DFT results

[HSE06] orthorhombic ordered CsLaZn0.5Cd0.5Te3 in Amm2: computed electronic band gap = 2.42 eV
[PBEsol] cubic HfRh2Zn in Fm-3m, keeping the HfAu2Zn lattice: intrinsic resistivity at 300 K = 24.4 μΩ·cm
[HSE06] trigonal Mg2CdO3 in P-3m1, under biaxial strain of +0.8% in the (10-10) plane: computed electronic band gap = 3.37 eV
[PBEsol] tetragonal VPd2Ag in P4/mmm: formation energy per atom = -0.18 eV atom⁻¹
[HSE12] Na4Be4AsP3 in Imm2: computed electronic band gap = 2.20 eV
[HSE06] Ga3AlPAs3 in R3m, +2.4% biaxial strain in the (11-20) plane, other dimensions held: computed electronic band gap = 1.35 eV
[HSE12] In4BP4Sb in R3m, at 3 GPa: computed electronic band gap = 0.00 eV
[BLYP] rhombohedral CdBi2PbO6 in R3: formation energy per atom = -1.06 eV atom⁻¹
[optB88-vdW] trigonal CsLiGeF6 in P312: bulk modulus B_0 = 33 GPa
[PET-OMAD-S (machine-learned potential)] TaV2N3 in P31m: VRH shear modulus G = 48.07 GPa, Young's modulus (Voigt–Reuss–Hill average) = 134.7 GPa, elastic stiffness coefficient c11 = 279.1 GPa, elastic stiffness coefficient c12 = 187.1 GPa, elastic stiffness coefficient c13 = 193.3 GPa, elastic stiffness coefficient c33 = 337.3 GPa
[r²SCAN] monoclinic SrPb5Te6 in C2/m: formation energy per atom = -0.76 eV atom⁻¹
[PET-OMat-S (machine-learned potential)] Ru2HfGe2 in I4/mmm: softest optical mode frequency at q = 0 (negative if unstable) = 50.47 cm⁻¹
[PBEsol] rhombohedral La2YAlO6 in R-3: elastic stiffness coefficient c13 = 90.48 GPa, elastic stiffness coefficient c33 = 251.5 GPa, elastic stiffness coefficient c44 = 38.82 GPa, Hill-averaged Poisson ratio = 0.350, polycrystalline P-wave velocity = 5.942 km/s, transverse wave speed c_T in a polycrystalline solid = 2.856 km/s
[HSEsol] monoclinic SrH4O2BrCl in Cm: computed electronic band gap = 6.15 eV
[LC-ωPBE] ZnHg4S4Te in I-4: cell volume per atom = 24.9 Å3/atom
[LDA+U] MgCd4S2Te3 in R3m: cell volume per atom = 28.8 Å3/atom
[GAM] orthorhombic ordered Mg0.2Hg0.8Se0.2Te0.8 in Imm2, under an applied pressure of 2 GPa (remark: without LO-TO splitting): highest Γ-point phonon frequency = 245 cm⁻¹
[LDA] cubic InN in F-43m: cell volume per atom = 15.3 Å3/atom; vs experiment: InN (P63mc): volume = 15.39 Å³/atom (diffraction)
[PBEsol] orthorhombic TiCuZnCd in Pmmm, keeping the TiCuZnAl lattice (remark: without LO-TO splitting): highest Γ-point phonon frequency = 305 cm⁻¹
[LDA] tetragonal Hf2CB in I41/amd: density of states within about 0.2 eV of the Fermi energy = 0.315 states/eV per atom
[optB86b-vdW] monoclinic ordered GeS0.5Te1.5 in Cm: density of states within about 0.2 eV of the Fermi energy = 0.174 states/eV per atom
[HSE06] rhombohedral RbSr2TlI6 in R3: formation energy per atom = -1.69 eV atom⁻¹
[PBEsol] BaLaRh2Ge2 in P4mm: product of resistivity and electron mean free path in the ab plane = 25.93 10⁻¹⁶ Ω m², c-axis resistivity scaling figure of merit (ρ_0λ) = 45.50 10⁻¹⁶ Ω m², Hill-averaged Poisson ratio = 0.227, polycrystalline P-wave velocity = 3.369 km/s, transverse wave speed c_T in a polycrystalline solid = 2.002 km/s, Θ_D (elastic) = 232.3 K
[PBEsol] tetragonal Pb4GeTe5 in I4/mmm: computed lowest direct band-gap energy E_dir = 0.653 eV
[r²SCAN] monoclinic Ba3Ca2SnS6 in C2: average nearest-neighbor distance at the 6-coordinate Ca site = 2.955 angstrom
[PBEsol] orthorhombic Ta6CN5 in Amm2: intrinsic resistivity at 300 K = 19.4 μΩ·cm
[r2SCAN+rVV10] Pb3SnS4 in Amm2, +1.6% biaxial strain in the (001) plane, other dimensions held: softest optical mode frequency at q = 0 (negative if unstable) = -74.54 cm⁻¹
[PET-OMat-S (machine-learned potential)] tetragonal MoRu2RhAl2 in P4mm: cell volume per atom = 14.0 Å3/atom
[PBEsol] tetragonal ordered BeSn0.5Si0.5As2 in I-4, under biaxial strain of +0.8% in the (110) plane (remark: without LO-TO splitting): highest Γ-point phonon frequency = 551 cm⁻¹
[HSE06] trigonal BaMgAg2V2O8 in P-3 (remark: without LO-TO splitting): highest Γ-point phonon frequency = 911 cm⁻¹
[PBEsol] CaIrSn in P4/nmm, +3% biaxial strain in the (001) plane, other dimensions held: softest optical mode frequency at q = 0 (negative if unstable) = 75.44 cm⁻¹
[evGW0@r2SCAN] orthorhombic ordered In0.75Al0.25As0.5Sb0.5 in Pmm2: computed lowest direct band-gap energy E_dir = 0.563 eV